Formula  Space group  System  Method  Volume per atom [Å³ per atom]  expt.
YNi2Zn  R-3m  -  BLYP  17.5  -
Pt2Si  P-62m  -  DFT-r2SCAN  14.6  Pt2Si (I4/mmm): volume = 15.49 Å³/atom (diffraction)
LaCsTe2  R3m  -  MACE-MPA-0+D3(BJ) (machine-learned potential)  42.7  -
Te4Sb3AsI4  Cm  -  PET-MAD-S 1.6+D3(BJ) (machine-learned potential)  36.0  -
Hg2Cd3MgS6  P3m1  +1.6% uniaxial strain along [11-20]  DFT-PBEsol  24.7  -
AlIn5P3As3  P3m1  -  PET-OMat-S (machine-learned potential)  27.0  -
Cu7AgP4  P-43m  -  DFT-PBEsol  13.8  -
NaSbSe2  R-3m  -0.75% biaxial strain in the (11-20) plane  MS0  25.4  -
AlTi3N2  P63/mmc  -  r²SCAN+D3(BJ)  11.7  -
SnHfSSe3  P3m1  -  optB88-vdW  25.7  -
Au2ThCs2Te4  C2/m  -  DFT-r2SCAN  39.2  -
Ag3Na3Sb2  R-3m  +2% uniaxial strain along [0001]  DFT (LDA)  24.1  -
Cd5STe4  I-4m2  -  PET-OMAD-S (machine-learned potential)  32.1  -
Sc8Si5C  I-4  -  PET-OMat-S (machine-learned potential)  18.7  -
Nb2TaN3  Amm2  -  vdW-DF2  11.6  -
BeCaBaSb2  Cmc21  at 2 GPa  r²SCAN+SOC  28.8  -
SnPt  Pnma  -  DFT-r2SCAN  19.6  SnPt (P63/mmc): volume = 19.78 Å³/atom (diffraction)
Ca2IrRhN2  Pmmm  -  DFT-HSE06  16.5  -
Sr2FeAgO6  R-3  -  MACE-MPA-0 (machine-learned potential)  13.0  -
SnAl3  Pm-3m  -  DFT-PBEsol  19.0  -
AgCs2Sb  Cmcm  -  DFT-PBEsol  40.1  -
Pd5NiGeSi2  Amm2  -  SOGGA11  14.6  -
Al2CdTe2Se2  C2  -  DFT-HSE06  29.6  -
Mo2NbSi6  C222  -  DFT-HSE06  13.6  -
MgAcGeBr  R-3m  at 0.5 GPa  r²SCAN+D3(BJ)  30.1  -
Na4OBr2  I4/mmm  -  DFT-r2SCAN  21.3  volume = 21.77 Å³/atom (diffraction)
zinc-blende GaSb  F-43m  at 4.5 GPa  DFT (LDA)  25.8  -
H4SnNCl3  R3  at 4.5 GPa  rVV10  16.8  -
Cu2SiO3  Cmc21  -1.6% biaxial strain in the (100) plane  HSE06+D3(BJ)  12.4  -
rock salt CrC  -  -0.8% biaxial strain in the (110) plane  SOGGA  8.0  -
ZrPt2Cu  I4/mmm  -  r²SCAN+SOC  15.6  -
chalcopyrite AlAgTe2  -  -  TM  29.9  volume = 29.31 Å³/atom (diffraction)